First-principles data

Calculations on GaAl3PSb3 (Cm) with PET-OMat-S (machine-learned potential) yield a heat of formation of -0.21 eV/atom. With HSE06 hybrid DFT, we obtain for Pt5Ga (Cmmm) a bulk modulus K of 252 GPa. With DFT (PBEsol), we obtain for TiCuAl3 (P3m1) a bulk modulus K of 102 GPa. With r2SCAN meta-GGA, we obtain for LuOBr (P4/nmm) a lowest q = 0 optical phonon frequency ν_opt (minus sign if imaginary) of 60.83 cm-1, an average κ_L at 300 K of 4.585 W/(m·K), a κ_L perpendicular to c at 300 K of 6.658 W/(m·K), a phonon thermal conductivity along the c-axis at 300 K of 0.438 W/(m·K) and an isotropic average of the lattice thermal conductivity tensor at 300 K in the absence of isotopic disorder of 4.613 W/(m·K). Calculations on RuCu2Al (F-43m) with HSE12s yield a lowest q = 0 optical phonon frequency ν_opt (minus sign if imaginary) of 175.5 cm-1. Calculations on LaF2Cl (R-3m) with HSE06+D3 yield a computed minimum vertical band gap of 7.334 eV. Calculations on NbMo3 (Immm) (at 8 GPa) with r2SCAN meta-GGA yield a lowest q = 0 optical phonon frequency ν_opt (minus sign if imaginary) of 185.4 cm-1. Calculations on HfMoSn2S8 (C2/m) (-0.75% biaxial strain in the (010) plane) with r2SCAN meta-GGA yield a maximum distance from Sn to its first-shell neighbors of 2.608 Å and a strain along the (010) plane normal of 0.506 %. With PET-OMat-S (machine-learned potential), we obtain for Nb3V2Cr (Cmmm) a bulk modulus K of 175 GPa. Calculations on Mo2Ru4AgAl (R-3m) (-1.2% uniaxial strain along [0001]) with DFT-LDA yield a density of states N(E) averaged over approximately E_F ± 0.2 eV of 0.368 states/eV per atom. Calculations on K4Pd2S3O3 (Cm) with BLYP (remark: doubtful) yield a directional harmonic mean hole mass ⟨1/m_h*⟩⁻¹ of 3.035 m0. With r2SCAN meta-GGA, we obtain for Tl2HfCl2Br4 (C2/m) an electron effective mass m* of 1.42 m0. Calculations on TiNiIn5 (P4/mmm) with WC yield a density of states N(E) averaged over approximately E_F ± 0.2 eV of 0.646 states/eV per atom. Calculations on RbAsTe2 (R3m) with HSE06 hybrid DFT yield a computed VBM–CBM gap of 1.13 eV. Calculations on Cu2Si (R-3m) with r2SCAN meta-GGA yield a density of states N(E) averaged over approximately E_F ± 0.2 eV of 0.249 states/eV per atom, a directionally averaged bare plasma frequency of 7.217 eV, a free-carrier plasma energy in the ab plane of 7.524 eV, a ħω_p,c of 6.560 eV, a ρ_0λ averaged over transport directions of 9.619 10⁻¹⁶ Ω m² and a product of resistivity and electron mean free path in the ab plane of 8.971 10⁻¹⁶ Ω m². Calculations on SrAu2 (Fd-3m) with SevenNet-l3i5 (machine-learned potential) (remark: without LO-TO splitting) yield a highest phonon wavenumber at q = 0 (without LO–TO splitting) of 118 cm-1. With PET-MAD-S 1.6 (machine-learned potential), we obtain for Hg3Be3Se4Te2 (P3m1) a stiffness matrix element C44 of 23.16 GPa, a polycrystalline Poisson's ratio ν (Hill average) of 0.314, an isotropic aggregate V_P of 3.460 km s⁻¹, a polycrystalline shear wave velocity of 1.801 km s⁻¹ and a Θ_D (elastic) of 205.6 K. Calculations on MoGe (P4/nmm) with DFT-LDA yield a lowest q = 0 optical phonon frequency ν_opt (minus sign if imaginary) of 164.0 cm-1. Calculations on 4H-ZnS (P63mc) (+0.5% uniaxial strain along [0001]) with DFT-LDA yield a strain energy of 0.164 meV atom⁻¹ and a σ_uniaxial (tensile > 0) of 0.667 GPa. With rVV10, we obtain for GeBi4Te7 (P-3m1) (-2.4% uniaxial strain along [11-20]) a computed minimum vertical band gap of 0.397 eV. In experiments on unstrained GeBi4Te7 (P-3m1), the band gap is 0.22 eV (0 K, intrinsic conductivity against temperature). With non-SCC DFTB (tight binding), we obtain for alpha-cristobalite silicon dioxide (P41212) (+3% uniaxial strain along [001], other dimensions held) a strain energy of 1.526 meV atom⁻¹ and a σ_uniaxial (tensile > 0) of 1.227 GPa. Calculations on W3Al2Si4 (C2) with r2SCAN meta-GGA yield a resistivity ρ at 300 K of 48.2 uOhm cm. With DFT-LDA, we obtain for Zr5Sn (Cmmm) (remark: doubtful: the average over energy may be far from the value at the Fermi level itself, and can even change the other way) a density of states N(E) averaged over approximately E_F ± 0.2 eV of 1.100 states/eV per atom. With vdW-DF3-opt2, we obtain for K3ClBr2 (P-3m1) a volume per atom of 33.1 Å3/atom. Calculations on AlBr2I (P63/mmc) with r2SCAN meta-GGA yield a volume per atom of 32.2 Å3/atom. With r2SCAN meta-GGA, we obtain for Cs2AgYCl6 (Fm-3m) a volume per atom of 30.7 Å3/atom. With vdW-DF2, we obtain for InAlS3 (R3m) a volume per atom of 24.7 Å3/atom. Calculations on TiAlO3 (R-3) (-0.5% biaxial strain in the (0001) plane) with PBEsol+DMFT yield a computed VBM–CBM gap of 0.00 eV. Calculations on TiCoGe (P-62m) (+3.6% biaxial strain in the (0001) plane, other dimensions held) with BEEF-vdW yield a magnetic moment of 0.19 Bohr magnetons per atom. Calculations on Hf2Nb2Al3 (P6/mmm) with DFT (PBEsol) (remark: without LO-TO splitting) yield a highest phonon wavenumber at q = 0 (without LO–TO splitting) of 470 cm-1. Calculations on YHfAs (P4/nmm) with optB86b-vdW yield a density of states N(E) averaged over approximately E_F ± 0.2 eV of 0.786 states/eV per atom. Calculations on Zr2PdAl3 (R-3m) (+3% uniaxial strain along [1-100]) with optB88-vdW yield a volume per atom of 18.0 Å3/atom.